Computed values

Calculations on hexagonal niobium carbide (NbC) (P6₃/mmc) (cell parameters taken from NbN) with r2SCAN meta-GGA yield a resistivity times mean free path, ρλ (in the basal plane) of 10.13 10⁻¹⁶ Ω m², a resistivity times mean free path, ρλ (along c) of 5.209 10⁻¹⁶ Ω m², a Poisson's ratio (Hill average) of 0.341, a longitudinal speed of sound in a polycrystal of 8.175 km/s, a transverse speed of sound in a polycrystal of 4.014 km/s and an elastic Debye temperature of 609.9 K. In the lab, unstrained NbC (Fm-3m) shows a Debye temperature of 742 K (from elastic constants, per gram-atom of alloy). In the lab, unstrained NbC (fcc, Fm-3m) shows a Poisson's ratio of 0.21.

Calculations on VCd3 (I4/mmm) (on the lattice of VAl3) with r2SCAN meta-GGA yield a density of states within about 0.2 eV of the Fermi level of 0.322 states/eV per atom, a mean Fermi velocity of 5.579 10⁵ m/s, a spin polarisation near the Fermi level of -75.74 % and a largest spin moment on one atom of 2.303 μB.

Calculations on trigonal GaHSiSr (P3m1) ((0001)-plane biaxial strain: +2%, cell clamped out of plane) with r2SCAN+D3(BJ) yield a hole mass (harmonic mean over directions) of 0.705 m_e, an energy relative to the unstrained cell of 7.791 meV/atom and a mean in-plane stress, positive in tension of 3.568 GPa.

Calculations on CrB-type vanadium monoboride with revPBE yield a density of states within about 0.2 eV of the Fermi level of 0.291 states/eV per atom and a mean Fermi velocity of 4.019 10⁵ m/s.

With DFT-LDA, we obtain for tetragonal BeS₂Zn (P4̄m2) (ε_[100] = -1.2%, uniaxial) a mean electron effective mass of 0.39 m_e.

With PET-OMAD-S (machine-learned potential), we obtain for Ta3NbC4 (I4/mmm) a volume of 11.0 Å³/atom.

With GW (G0W0@LDA), we obtain for ZB indium phosphide a calculated band gap of 1.24 eV. In experiments on it, the band gap is 1.29 eV (zinc-blende).

Calculations on RhAg (P3m1) with SevenNet-0 (machine-learned potential) yield a volume of 16.2 Å³/atom.

With HSE06 hybrid DFT, we obtain for cubic nickel arsenic sulfide (NiAsS) (P2₁3) a calculated band gap of 0.00 eV.

With r2SCAN meta-GGA, we obtain for SnN3 (R-3m) (remark: doubtful) a density of states within about 0.2 eV of the Fermi level of 0.044 states/eV per atom.

Calculations on tetragonal zirconium dihydride with PET-OMAD-S (machine-learned potential) (remark: without LO-TO splitting) yield a highest zone-center phonon frequency of 1252 cm-1.

With DFT-LDA, we obtain for Heusler GaNi₂Ta a volume of 12.5 Å³/atom. In the lab, GaNi2Ta (Fm-3m) shows a volume of 13.05 Å³/atom (diffraction).